DFT results

Q: What does r2SCAN meta-GGA give for MgHgS2 (R3m, No. 160) (+3% biaxial strain in the (0001) plane)?
A: The lattice parameter a is 4.231 Å, the unit-cell parameter c is 19.44 Å, the density ρ is 4.777 g/cc, the mean nearest-neighbor separation is 2.501 Å, the minimum distance from Hg to its nearest neighbors is 2.580 Å and the longest Hg–neighbour distance in the first coordination sphere is 2.587 Å.

Task: estimate the PBE+U result for CoNiV4O12 (C2, No. 5).
Answer: largest atomic spin magnetic moment 2.720 μB

Q: What does MACE-MPA-0 (machine-learned potential) give for vanadium dioxide(B) (C2/m, No. 12) (-2% uniaxial strain along [100])?
A: The E_strained − E_unstrained is 2.301 meV per atom and the uniaxial stress (+ tensile, − compressive) is -3.071 GPa.

Task: estimate the PBE+D3(BJ) result for Sn5S2Se8 (P-3m1).
Answer: density ρ 5.748 g/cc, mean nearest-neighbor separation 2.692 Å, lattice parameter a 3.800 Å and average distance from the Sn site to its 6 nearest neighbors 2.697 Å

Q: What does DFT (PBE) give for post-perovskite calcium iridate?
A: The net spin moment is 0.00 Bohr magnetons per atom.
Experiment gives it a saturation moment per atom of 0.008 μB (polycrystal, 5 K, SQUID magnetometry).

Task: estimate the DFT (PBEsol) result for CdBe2N2 (P-3m1) (on the lattice of MgBe2N2).
Answer: m_e* 0.52 m0

Q: What does r2SCAN meta-GGA give for KBiHfTiO6 (F-43m, No. 216)?
A: The volume is 12.7 Å³ per atom.

Task: estimate the MACE-MPA-0 (machine-learned potential) result for Ta2AuAg (Pmmm, No. 47).
Answer: lowest optical-branch frequency at the BZ center (negative for an imaginary mode) 70.79 cm⁻¹

Q: What does DFT (PBEsol) give for Zn2SSe (P3m1, No. 156) (-3% biaxial strain in the (0001) plane)?
A: The volume is 20.0 Å³ per atom.

Q: What does DFT (PBE) give for TaVCSi (R3m, No. 160)?
A: The DOS within ~0.2 eV of E_F is 0.904 states/eV per atom and the average Fermi velocity is 3.470 10⁵ m/s.

Task: estimate the DFT (PBEsol) result for YGaAl2O6 (Pm, No. 6).
Answer: density ρ 4.558 g/cc, mean nearest-neighbor separation 1.867 Å, lattice parameter a 6.306 Å, b lattice parameter 3.130 Å, unit-cell parameter c 11.72 Å and angle between the a and c axes of the conventional cell 103.6 degrees

Q: What does r2SCAN meta-GGA give for Sr2SbTaO6 (P4/mmm, No. 123) (at 8 GPa)?
A: The volume is 13.6 Å³ per atom.

Q: What does EAM (force field) give for CoPd (P3m1, No. 156) (+2.4% uniaxial strain along [0001])?
A: The E_strained − E_unstrained is 4.459 meV per atom and the uniaxial stress (+ tensile, − compressive) is 4.521 GPa.

Task: estimate the HSE06@PBE result for Li2Be2SiS (P4mm, No. 99).
Answer: calculated energy gap 1.06 eV

Q: What does PBE+U give for Na2CdCrF7 (Ima2, No. 46)?
A: The net spin moment is 0.27 Bohr magnetons per atom.

Task: estimate the DFT (PBEsol) result for a sheet of SnZrS4 (remark: doubtful: the gap is so narrow that the bands may be inverted).
Answer: harmonic average of the effective mass of holes over crystal directions 0.317 m0